Computed values

According to DFT-PBE, ordered Sn0.5Ge0.5Se [R-3m] (uniaxially strained by +1.5% along [1-100]) has a volume of 25.4 Å³/atom.
According to MACE-MPA-0 (machine-learned potential), the indium scandium nitride InSc5N6 [P-6m2] has a volume of 13.6 Å³/atom.
At the DFT (r2SCAN) level, the indium gallium antimonide In2GaSb3 [P3m1] shows a volume of 33.2 Å³/atom.
At the PET-OMat-S (machine-learned potential) level, the Ru-Ni-Cd compound RuNi2Cd [Fm-3m] shows a volume of 13.9 Å³/atom.
At the GFN1-xTB (tight binding) level, the cobalt nickel silicide Co2NiSi6 [Immm] (uniaxially strained by +1.5% along [001]) shows a volume of 14.0 Å³/atom.
At the LAK level, perovskite-type RbNbO3 [Amm2] shows a volume of 14.4 Å³/atom. Experiment gives it a volume of 13.63 Å³/atom (300 K, diffraction).
According to DFT (r2SCAN), ordered Na0.5Li0.5Te [P3m1] has a volume of 29.1 Å³/atom.
According to DFT-PBE, cubic SrVO3 has a volume of 11.6 Å³/atom. In experiments on it, the volume is 11.35 Å³/atom (diffraction).
According to PET-OMat-S (machine-learned potential), ZrNbTa2Si2 [Amm2] (at 6 GPa) has a volume of 16.8 Å³/atom.
According to GFN1-xTB (tight binding), ordered Si0.1Ge0.9 [Cm] has a volume of 24.1 Å³/atom.
At the PBE+U level, the erbium gadolinium manganese phosphide ErGdMn12P7 [P-6] shows a volume of 12.8 Å³/atom.
At the GFN1-xTB (tight binding) level, fluorite-type cobalt disilicide [Fm-3m] (-1% isotropic strain within the (001) plane) shows a volume of 13.6 Å³/atom. In the lab, unstrained CoSi2 (Fm-3m) shows a volume of 12.87 Å³/atom (diffraction).